formula	space group	system	functional	result	observed
ZnAlAsSe	R3m	-	HSE	calculated E_gap 2.4 eV	-
La2AlGe2	Immm	(211) surface	r²SCAN+rVV10	surface energy γ 1.1 J m-2	-
Ba3Bi2MgO9	P-3m1	(10-12) surface	r²SCAN+rVV10	surface energy γ 1.3 J m-2	-
Al3Co2	#139	-	r²SCAN	minimum site-exchange energy of two unlike atoms 1.93 eV	-
AlSiP3	#62	(001) surface plane	r²SCAN+rVV10	depth of the conduction band minimum below the vacuum level in semilocal DFT 4.70 eV; semilocal ionisation potential IP = E_vac − E_V 5.17 eV	-
zinc-blende HgSe	F-43m	-	r²SCAN+rVV10	volume per atom 29 Å^3/atom	volume 28.07 Å³/atom (diffraction)
Ag2ZnGeTe3Se	Cm	-	r²SCAN+rVV10	volume per atom 29 Å^3/atom	-
delta-chromium metal	-	(211) surface plane, treated as non-magnetic	r²SCAN	vacuum work function 4.4 eV	Cr (Im-3m): work function 4.58 eV (zero-temperature intercept of linear fit in T)